Re3Ge (I4/mmm)
functional: GGA-PBEsol
ΔH_f: 0.36 eV/atom

hexagonal zinc metatitanate
functional: GGA-PBEsol
elastic constant C33: 261.8 GPa
elastic constant C44: 39.64 GPa
Poisson's ratio (Voigt–Reuss–Hill average): 0.358
longitudinal wave velocity of the polycrystalline aggregate: 7.198 km s⁻¹
S-wave velocity of the polycrystalline material: 3.382 km s⁻¹
Debye temperature derived from elastic moduli: 521.6 K

Cd4S2SeTe (P3m1), -3% uniaxial strain along [0001]
functional: MACE-MPA-0 (machine-learned potential)
V/N: 29.5 Å^3/atom

V2CrRh5 (Imm2)
functional: r²SCAN
remark: doubtful
volumetric mass density: 10.29 g/cm3
mean nearest-neighbor separation: 2.624 Å
unit cell dimension a: 5.416 Å
cell parameter along the b axis: 8.587 Å
c: 9.273 Å

TiMo (C2/m)
functional: r2SCAN+SOC
DOS near E_F (about ±0.2 eV): 1.208 states/eV per atom

CsBrF6 (cesium hexafluorobromate) (R-3m), +1.5% uniaxial strain along [0001]
functional: r²SCAN
remark: doubtful
directionally averaged hole effective mass (harmonic mean): 5.653 m0

Pt2Sn3 (P21/m), +3% biaxial strain in the (010) plane
functional: r²SCAN
unit cell dimension a: 6.788 Å
cell parameter along the b axis: 3.787 Å
c: 9.055 Å
volumetric mass density: 10.68 g/cm3
mean nearest-neighbor separation: 2.695 Å
minimum first-shell distance around Pt: 2.674 Å

SrIr2SiGe (I4mm)
functional: HSE
elastic constant C33: 138.9 GPa
elastic constant C44: 87.35 GPa
Poisson's ratio (Voigt–Reuss–Hill average): 0.192
longitudinal wave velocity of the polycrystalline aggregate: 4.748 km s⁻¹
S-wave velocity of the polycrystalline material: 2.933 km s⁻¹
Debye temperature derived from elastic moduli: 366.0 K

C14H8N2 (P2_1), at 3 GPa
functional: rVV10
remark: doubtful: two programs disagree under rVV10
directionally averaged hole effective mass (harmonic mean): 1.820 m0

LaRhGa4Si2 (P4/mmm)
functional: PET-MAD-S 1.6 (machine-learned potential)
ΔH_f: -0.58 eV/atom

Cd3Zn2Se2Te3 (R3m), +2.25% shear strain between [1-100] and [0001]
functional: r²SCAN
CBM effective mass: 0.10 m0

MgVO3 (Cmcm), -1% biaxial strain in the (010) plane
functional: r²SCAN
computed band gap: 1.80 eV

RbNaSc2S4 (P-6m2)
functional: HSE
volumetric mass density: 3.042 g/cm3
mean nearest-neighbor separation: 2.725 Å
unit cell dimension a: 3.797 Å
c: 14.28 Å
average Na-site bond length (6 nearest neighbors): 2.912 Å

CaNi2As2 (P4/nmm)
functional: HSE
remark: doubtful: it includes the strain energy of another functional's geometry
ΔH_f: -0.72 eV/atom

CdS (cadmium sulfide) (R3m), -3% uniaxial strain along [1-100]
functional: Stillinger-Weber (force field)
V/N: 24.4 Å^3/atom
experiment: unstrained CdS (F-43m): volume = 24.81 Å³/atom (diffraction)

MgZnAl4O8 (Amm2)
functional: GGA-PBEsol
energy at which optical absorption first reaches 10 per micrometre: 5.493 eV
R(589 nm): 9.785 %
n(589 nm): 1.910
extinction coefficient κ (λ = 589 nm): 0.000
n(193 nm): 2.180
extinction coefficient κ (λ = 193 nm): 0.242